We ran vdW-DF2 on Nb (space group Im-3m) (+1.5% uniaxial strain along [001], other dimensions held) and found that its density of states within about 0.2 eV of the Fermi level is 1.749 states/eV per atom, its mean Fermi velocity is 4.943 10⁵ m/s, its Drude plasma energy (mean over directions) is 8.471 eV, its Drude plasma energy (in the basal plane) is 8.505 eV, its Drude plasma energy (along c) is 8.403 eV and its resistivity times mean free path, ρλ (mean over directions) is 4.167 10⁻¹⁶ Ω m². When unstrained Nb (Im-3m) is measured, the plasma energy is 7.91 eV (from infrared Drude fit, optical), the plasma energy is 7.21 eV (from infrared Drude fit, optical) and the product of resistivity and mean free path is 3.7 10⁻¹⁶ Ω m² (the empirical constant of Goodman and Kuhn). When monoclinic SbTe5 (space group P2/m) (under biaxial strain of +1% in the (001) plane) is calculated with HSEsol (remark: doubtful: the k-mesh, or the interpolation on it, may be too coarse), the density of states within about 0.2 eV of the Fermi level is 0.339 states/eV per atom. We ran r²SCAN+rVV10 on D019 Ni3Sn (under biaxial strain of +0.8% in the (10-10) plane) and found that its density of states within about 0.2 eV of the Fermi level is 0.576 states/eV per atom, its energy relative to the unstrained cell is 1.652 meV/atom and its mean in-plane stress, positive in tension is 2.670 GPa. We ran PBEsol on BaHfAs2 (space group P63/mmc) and found that its density of states within about 0.2 eV of the Fermi level is 0.199 states/eV per atom, its shear modulus (Hill average) is 38.85 GPa, its Young's modulus (Hill average) is 98.36 GPa, its elastic constant C11 is 102.0 GPa, its elastic constant C12 is 45.28 GPa and its elastic constant C13 is 53.08 GPa. When PtAl7 (space group P2/m) is calculated with PBEsol, the density of states within about 0.2 eV of the Fermi level is 0.372 states/eV per atom. We ran BLYP+SOC on tetragonal Fe2PtPd (space group P4/mmm) ((001)-plane biaxial strain: +2.4%, cell clamped out of plane) and found that its density of states within about 0.2 eV of the Fermi level is 0.799 states/eV per atom, its largest spin moment on one atom is 2.947 μB and its largest orbital moment on one atom, in size is 0.106 μB. We ran r2SCAN on trigonal YAl2Ge2 (space group P-3m1) and found that its density of states within about 0.2 eV of the Fermi level is 0.301 states/eV per atom, its Drude plasma energy (mean over directions) is 4.803 eV, its Drude plasma energy (in the basal plane) is 5.741 eV, its resistivity times mean free path, ρλ (mean over directions) is 18.03 10⁻¹⁶ Ω m² and its resistivity times mean free path, ρλ (in the basal plane) is 12.86 10⁻¹⁶ Ω m². We ran r²SCAN+SOC on trigonal VTi2SiC4 (space group P3m1) (at the lattice parameters of TaTi2SiC4) and found that its density of states within about 0.2 eV of the Fermi level is 0.335 states/eV per atom. When Ti2SnN (space group R3m) is calculated with LDA+SOC, the density of states within about 0.2 eV of the Fermi level is 0.621 states/eV per atom and the mean Fermi velocity is 3.517 10⁵ m/s. When PtRhIn2 (space group P4/mmm) is calculated with r2SCAN, the density of states within about 0.2 eV of the Fermi level is 0.371 states/eV per atom, the Drude plasma energy (mean over directions) is 6.374 eV, the Drude plasma energy (in the basal plane) is 5.229 eV, the Drude plasma energy (along c) is 8.197 eV, the resistivity times mean free path, ρλ (mean over directions) is 12.08 10⁻¹⁶ Ω m² and the resistivity times mean free path, ρλ (in the basal plane) is 17.48 10⁻¹⁶ Ω m². We ran SOGGA on MgNb2Si2 (space group P4/mbm) and found that its density of states within about 0.2 eV of the Fermi level is 0.684 states/eV per atom. When Mg3TiAg4 (space group P4/mmm) is calculated with r2SCAN, the density of states within about 0.2 eV of the Fermi level is 0.571 states/eV per atom. We ran LDA on SnSi3 (space group P-6m2) (-0.5% uniaxial strain along [0001]) and found that its density of states within about 0.2 eV of the Fermi level is 0.109 states/eV per atom. When delafossite PdCoO2 (space group R-3m) (-0.75% uniaxial strain along [1-100]) is calculated with LDA, the density of states within about 0.2 eV of the Fermi level is 0.168 states/eV per atom and the mean Fermi velocity is 5.121 10⁵ m/s. When trigonal Co2SnGe2 (space group P-3m1) (at the lattice parameters of Co2GaGe2) is calculated with SCAN, the density of states within about 0.2 eV of the Fermi level is 0.390 states/eV per atom. When cubic TaNb2Ru (space group F-43m) (at the lattice parameters of TaV2Ru) is calculated with HSE06, the density of states within about 0.2 eV of the Fermi level is 0.439 states/eV per atom and the mean Fermi velocity is 6.446 10⁵ m/s. We ran r²SCAN+SOC on tetragonal Zr2TiCu (space group P42/mmc) and found that its density of states within about 0.2 eV of the Fermi level is 1.193 states/eV per atom. When monoclinic RuGe2 (space group C2/m) (+0.5% strain applied along the [100] axis) is calculated with LDA, the density of states within about 0.2 eV of the Fermi level is 0.236 states/eV per atom, the energy relative to the unstrained cell is 0.246 meV/atom and the uniaxial stress, positive in tension is 1.491 GPa. We ran PBEsol on orthorhombic In2S (diindium sulfide) (space group Cmcm) (under biaxial strain of -1.5% in the (001) plane) and found that its density of states within about 0.2 eV of the Fermi level is 0.243 states/eV per atom and its mean in-plane stress, positive in tension is -2.195 GPa. When tetragonal TiRuCu2 (space group P4/mmm) is calculated with r2SCAN, the density of states within about 0.2 eV of the Fermi level is 0.229 states/eV per atom, the mean Fermi velocity is 3.401 10⁵ m/s, the Drude plasma energy (mean over directions) is 2.687 eV, the Drude plasma energy (in the basal plane) is 2.557 eV, the Drude plasma energy (along c) is 2.929 eV and the resistivity times mean free path, ρλ (mean over directions) is 35.65 10⁻¹⁶ Ω m². We ran HSE06 on orthorhombic LaY2Cd (space group Pmm2) and found that its density of states within about 0.2 eV of the Fermi level is 0.898 states/eV per atom and its mean Fermi velocity is 2.636 10⁵ m/s. When trigonal Pt3Se4Te2 (space group P-3m1) is calculated with rVV10, the density of states within about 0.2 eV of the Fermi level is 0.365 states/eV per atom, the shear modulus (Hill average) is 27.13 GPa, the Young's modulus (Hill average) is 69.33 GPa, the elastic constant C11 is 144.8 GPa, the elastic constant C12 is 50.05 GPa and the elastic constant C13 is 36.00 GPa. We ran PBEsol+D3(BJ) on BaAg2Sn2 (space group I4/mmm) and found that its density of states within about 0.2 eV of the Fermi level is 0.342 states/eV per atom. When TaIrZn (space group Imm2) (on the lattice of TaIrAu) is calculated with PBEsol, the density of states within about 0.2 eV of the Fermi level is 0.709 states/eV per atom, the mean Fermi velocity is 3.800 10⁵ m/s, the Drude plasma energy (mean over directions) is 4.506 eV and the resistivity times mean free path, ρλ (mean over directions) is 10.62 10⁻¹⁶ Ω m².